First-principles data

monoclinic CaMg2Hg3O6 (calcium magnesium mercury oxide) (space group C2/m); DFT-HSE06 (remark: doubtful); electron effective mass: 0.52 mₑ
PdSe2 (space group Pa-3); HISS; theoretical band gap: 0.0 eV; vs experiment: PdSe2 (layered pentagonal, Pbca): band gap = 0.5 eV (optical transmission and reflection)
tetragonal intermetallic CoPt8 (space group I4/mmm); DFT-r2SCAN; lowest Γ-point phonon frequency excluding acoustic modes (imaginary reported as negative): 92.63 cm^-1
orthorhombic intermetallic BaAu (space group Pnma), (100) facet, 8.3 Å film; DFT-PBEsol; surface formation energy: 0.6 J m-2
orthorhombic Cu3VS2Te2 (space group Cmm2), neutral Cu-on-S antisite (Cu(S)), 32-atom cell; DFT-r2SCAN; average nearest-neighbor outward relaxation at the defect site: 0.075 Å; largest displacement of a host atom: 0.136 Å
YInSe3 (space group R3m), sheet, 2 layers; mTASK; theoretical band gap: 0.0 eV
tetragonal palladium(II) selenide (space group P42/m), substitutional Ca impurity at the Pd site (Ca(Pd)) (site 2 of 3), 1 in 16; DFT-PBEsol; average DOS within approximately ±0.4 eV of the Fermi level: 0.335 states/eV per atom
orthorhombic Sc5Co2As (scandium cobalt arsenide) (space group Fmmm), neutral Sc vacancy defect (Vac(Sc)) (9-fold site), 32-atom cell; HSEsol; average DOS within approximately ±0.4 eV of the Fermi level: 0.605 states/eV per atom